Computed values

## Mo [P6/mmm]
r²SCAN results
volume per atom: 16 Å^3/atom
experiment: Mo (Im-3m): volume 15.59 Å³/atom (diffraction)

## TiPd2 [I4/mmm], +1.5% uniaxial strain along [100]
MEAM (force field) results
E(ε) − E(0): 0.614 meV per atom
stress along the uniaxial loading direction (positive for tension): 0.857 GPa

## Ca3CoO [Pm-3m], spins up-up-down
r²SCAN results
largest local magnetic moment (spin contribution): 2.041 μB

## LaSnTe3 [P-31m]
MGGAC results
directionally averaged hole effective mass (harmonic mean): 0.862 m₀